First-principles data

With HSE06 hybrid DFT, we obtain for CuRhTe4 (P2/m) (-1.6% uniaxial strain along [100]) a theoretical band gap of 0.00 eV.
Calculations on GaAuTeSe (I2_12_12_1) with r2SCAN meta-GGA yield a calculated density of 7.188 g/cm³, a mean NN distance of 2.557 Å, an a-axis length of 6.071 Å, a b of 6.170 Å, a c-axis lattice parameter of 11.68 Å and an average distance from Te to its 4 nearest neighbors of 2.656 Å.
With r2SCAN meta-GGA, we obtain for Ge4SSeTe2 (R3m) a volume per atom of 25.1 Å³/atom.
Calculations on AgCdBaGe2 (I-4m2) with BEEF-vdW yield an enthalpy of formation of -0.35 eV per atom.
Calculations on Zn6S5Te (Cm) (+2% uniaxial strain along [010], other dimensions held) with DFT (PBEsol) yield a lowest zone-centre optic mode frequency (negative when imaginary) of 46.74 cm^-1.
With HSE06 hybrid DFT, we obtain for Zn8SeTe7 (P3m1) (-3% biaxial strain in the (10-10) plane, other dimensions held) a theoretical band gap of 1.65 eV.
With PET-OMAD-S (machine-learned potential), we obtain for NbTaAs2 (Pc) a shear modulus (VRH average) of 82.69 GPa, a Young's modulus (Voigt–Reuss–Hill average) of 212.8 GPa, a Γ-point frequency of the computational cell's topmost phonon branch of 285.5 cm^-1, an energy of mixing ΔE_mix (reference states: NbAs and TaAs, both in space group I41md) of -2.143 meV per atom, a Poisson's ratio from the Hill-averaged bulk and shear moduli of 0.287 and a v_L (polycrystal) of 5.194 km s⁻¹.
With DFT (PBEsol), we obtain for Ti4C2PSe (P-6m2) a resistivity ρ at 300 K of 25.5 μΩ cm.
Calculations on α-SnS (+3% biaxial strain in the (001) plane) with r2SCAN meta-GGA yield a theoretical smallest direct gap of 1.596 eV. In experiments on unstrained SnS (orthorhombic layered Pmcn, Pnma), the smallest direct gap is 1.29 eV (300 K, polarised photoluminescence).
Calculations on Al7Cu (Cmmm) with r2SCAN meta-GGA yield an electron-phonon interaction constant lambda of 0.411 and an electron MFP at room temperature of 15.38 nm.
With r2SCAN meta-GGA, we obtain for Fe5Hf (P2/m) a total magnetic moment per atom of 1.85 Bohr magnetons per atom.
With HSE06 hybrid DFT, we obtain for GaSc2Si2 (P4/mbm) a theoretical band gap of 0.00 eV.
With r²SCAN+rVV10, we obtain for MoZrS4 (R3m) (remark: doubtful: it includes the strain energy of another functional's geometry) an enthalpy of formation of -1.25 eV per atom.
Calculations on gamma'-MoC (P6_3/mmc) (at 8 GPa) with HSE06 hybrid DFT (remark: without LO-TO splitting) yield an ω_max(Γ) of 749 cm^-1.
With DFT (PBEsol), we obtain for Mn5Mo (C2/m) a v_L (polycrystal) of 6.376 km s⁻¹, a v_t (polycrystal) of 3.056 km s⁻¹ and a Θ_D (elastic) of 453.9 K.
With r2SCAN meta-GGA, we obtain for AgK2Sb (Cmcm) a Γ-point frequency of the computational cell's topmost phonon branch of 191.0 cm^-1.
With r²SCAN+rVV10, we obtain for PbSrTeO6 (P312) (+3% shear strain between [0001] and [11-20]) a theoretical smallest direct gap of 2.461 eV.
With r²SCAN-L, we obtain for La2Si3 (Imm2) an enthalpy of formation of -0.67 eV per atom.
Calculations on Ga7AlN5As3 (P3m1) with HSEsol yield a volume per atom of 14.7 Å³/atom.
With r2SCAN meta-GGA, we obtain for Fe2YGeSi (I4mm) (remark: doubtful: it relaxed to a cell whose proportions differ from the given one's by over 8%) a volume per atom of 16.1 Å³/atom.
With r2SCAN meta-GGA, we obtain for Pb3Ca2O8 (C2/m) (remark: without LO-TO splitting) an ω_max(Γ) of 555 cm^-1.
Calculations on Sr4GeTe5 (I4/mmm) with DFT (PBEsol) yield an enthalpy of formation of -1.35 eV per atom.
With DFT (PBEsol), we obtain for AlGa5PAs5 (P3m1) a volume per atom of 22.2 Å³/atom.
With optB86b-vdW, we obtain for RhLiCu4 (F-43m) an enthalpy of formation of 0.05 eV per atom.
With DFT-LDA, we obtain for Au4PtBa (Cmmm) a volume per atom of 20.4 Å³/atom.
Calculations on AgMg3Ba2 (R-3m) with rev-vdW-DF2 yield a volume per atom of 31.8 Å³/atom.
Calculations on ZnAgZr2 (Pmm2) with DFT (PBEsol) yield a calculated density of 7.981 g/cm³, a mean NN distance of 2.888 Å, an a-axis length of 2.959 Å, a b of 4.875 Å, a c-axis lattice parameter of 5.131 Å and a mean distance d_avg of the 12 nearest atoms from the Zn site of 2.961 Å.
Calculations on PdTa (P4/nmm) (+1.6% uniaxial strain along [100], other dimensions held) with SevenNet-0 (machine-learned potential) yield an elastic strain energy of 2.848 meV per atom and a σ (uniaxial, tension positive) of 3.368 GPa.
With r2SCAN meta-GGA, we obtain for Ga3La4Si5 (Cm) (on the lattice of Sc4Ga3Si5) a mean NN distance of 2.469 Å and an average La-site bond length (first coordination sphere) of 3.031 Å.
With DFT (PBEsol), we obtain for Al3N2P (P3m1) an enthalpy of formation of -0.89 eV per atom.
With r2SCAN meta-GGA, we obtain for V3TaSi2C2 (P3m1) an enthalpy of formation of -0.59 eV per atom.
Calculations on Al2P (C2/m) with BEEF-vdW yield a volume per atom of 16.9 Å³/atom.